Calculated properties

Hf₄MgN₂O (space group #187) | LAK | DOS near E_F (about ±0.2 eV): 0.274 states/eV per atom
Fe₂Co₂Ni₃ (space group #65) | PBEsol+DMFT | long-time d-shell moment in the paramagnet (maximum over sites): 2.267 μ_B | largest instantaneous d-electron local moment: 2.606 μ_B
ordered Ta₀.₃₇₅Nb₀.₆₂₅N (space group #187), P6̄m2 atomic arrangement with 19% mixed pairs | MACE-MPA-0 (machine-learned potential) | arithmetic mean of the Voigt and Reuss shear moduli: 174.4 GPa | isotropic Young's modulus in the Voigt–Reuss–Hill (VRH) scheme: 457.5 GPa | total energy with respect to the P3m1-ordered phase: 1.479 meV/atom | Poisson's ratio (Hill): 0.312 | polycrystalline longitudinal sound velocity: 7.736 km s⁻¹ | shear sound speed (polycrystalline): 4.047 km s⁻¹
Sn4Si7C (space group Pm), +2% biaxial strain in the (010) plane, other dimensions held | GGA-PBEsol | DOS near E_F (about ±0.4 eV): 0.166 states/eV per atom | elastic strain energy: 9.090 meV/atom | average in-plane stress (tensile positive): 3.231 GPa
Co₇Ga₃ (space group #12) | MACE-MPA-0 (machine-learned potential) (remark: without LO-TO splitting) | highest Γ-point phonon frequency: 254 cm⁻¹
Cu₄AlInS₆ (space group #8), under uniaxial strain of +2% in the [001] direction, other dimensions fixed | HISS | calculated electronic band gap: 0.0 eV
KTlMnSnI₆ (space group #146), constrained to the TlAgMnSnI₆ lattice | LDA | largest atomic spin magnetic moment: 4.359 μ_B
AuIn₂SnBi (space group #156) | WC | DOS near E_F (about ±0.2 eV): 0.494 states/eV per atom
Ag2CuGeSe4 (space group I-4) | GGA-PBEsol | calculated electronic band gap: 0.0 eV
KTlCl₄ (space group #88) | HSE | cell length a: 7.021 Å | c: 15.70 Å | crystal density: 3.305 g/cc | mean nearest-neighbour (NN) spacing: 2.581 Å | min. Cl–1NN distance: 2.446 Å | longest center-to-vertex distance in the Cl coordination polyhedron: 2.446 Å [experiment: a = 6.892, c = 15.327 Å (diffraction)]
FeIr4Cd3 (space group P4/mmm) | r²SCAN | crystal density: 15.32 g/cc | mean nearest-neighbour (NN) spacing: 2.706 Å | cell length a: 4.426 Å | c: 6.426 Å | mean distance d_avg of the 8 nearest atoms from the Cd site: 2.756 Å
VIr₃Ga₂ (space group #123), under an applied pressure of 5 GPa | r²SCAN | DOS near E_F (about ±0.2 eV): 0.431 states/eV per atom | arithmetic mean of the Voigt and Reuss shear moduli: 116.2 GPa | isotropic Young's modulus in the Voigt–Reuss–Hill (VRH) scheme: 306.9 GPa | elastic constant C12: 141.1 GPa | elastic constant C13: 236.3 GPa | elastic constant C33: 349.0 GPa
LiO₂Cl (space group #63) | SevenNet-0 (machine-learned potential) (remark: doubtful: it relaxed to a cell whose proportions differ from the given one's by over 8%) | mean atomic volume: 16 A^3/atom [experiment: LiO2Cl (P42/ncm): volume = 14.35 Å³/atom (293 K, diffraction)]
TiTa₂NiSi₄ (space group #25) | r²SCAN (remark: doubtful: it relaxed to a cell whose proportions differ from the given one's by over 8%) | DOS near E_F (about ±0.2 eV): 0.431 states/eV per atom
Ru₄Cu (space group #87), under +3.6% shear between [100] and [001] | GGA-PBEsol | DOS near E_F (about ±0.2 eV): 1.232 states/eV per atom | elastic strain energy: 9.549 meV/atom | shearing stress: 6.450 GPa
ZrGa2-type TiAl₂, under +4.5% shear between [001] and [010] | GGA-PBEsol | reflectivity R(λ = 589 nm): 55.94 % | refractive index at a wavelength of 589 nm: 3.110 | extinction coefficient κ (λ = 589 nm): 3.368 | refractive index at a wavelength of 193 nm: 1.184 | extinction coefficient κ (λ = 193 nm): 3.137
Co₃Ni₅B₈ (space group #8) | GGA-PBEsol | formation energy per atom: -0.4 eV per atom
Sr₂CrF₆ (space group #64) | GGA-PBEsol | calculated electronic band gap: 1.9 eV
Pt3Mn4 (space group R3) | r2SCAN+rVV10 (remark: not the ground state) | net magnetization: 2.4 μB/atom
Ba2LaNbO6 (space group C2/m), -3% uniaxial strain along [010] | TM | calculated electronic band gap: 3.2 eV
TaNb₂Mo₃ (space group #10) | PBEsol+DMFT | long-time d-shell moment in the paramagnet (maximum over sites): 0.098 μ_B | largest instantaneous d-electron local moment: 1.763 μ_B | mass enhancement factor: 1.079
LaPdPtGe₂ (space group #5) | r²SCAN | DOS near E_F (about ±0.4 eV): 0.490 states/eV per atom
BaAu₅Zn (space group #119) | GGA-PBEsol | reflectivity R(λ = 589 nm): 66.45 % | refractive index at a wavelength of 589 nm: 2.238 | extinction coefficient κ (λ = 589 nm): 4.025 | extinction coefficient κ (λ = 193 nm): 1.544
C₂₄H₂₀Si (space group #114), +0.5% (110) biaxial strain | r2SCAN+D3(BJ)-ATM | calculated electronic band gap: 4.3 eV
Ca₄N₂Se (space group #63), under an applied pressure of 20 GPa | r²SCAN | calculated min. direct gap: 1.517 eV
Al5PAs4 (space group R-3m), +3.6% uniaxial strain along [0001] | HSE | DOS near E_F (about ±0.2 eV): 0.262 states/eV per atom
MnCoCd₂ (space group #123) | PET-OMat-S (machine-learned potential) | lowest q = 0 optical phonon frequency ν_opt (minus sign if imaginary): 92.32 cm⁻¹
Au₄Pt₃ (space group #44) | r²SCAN | calculated electronic band gap: 0.0 eV
Ba₂In (space group #189) | r²SCAN (remark: doubtful) | DOS near E_F (about ±0.2 eV): 1.177 states/eV per atom
C40 vanadium disilicide, -0.5% (112̄0) biaxial strain | CHGNet 0.3.0 (machine-learned potential) | mean atomic volume: 13 A^3/atom [experiment: unstrained VSi2 (P6422): volume = 12.82 Å³/atom (diffraction)]
Ta₅CN₄ (space group #166), under an applied pressure of 1.5 GPa | HSE | DOS near E_F (about ±0.2 eV): 0.318 states/eV per atom
Y₄CoCuS₂ (space group #38) | WC | DOS near E_F (about ±0.2 eV): 0.614 states/eV per atom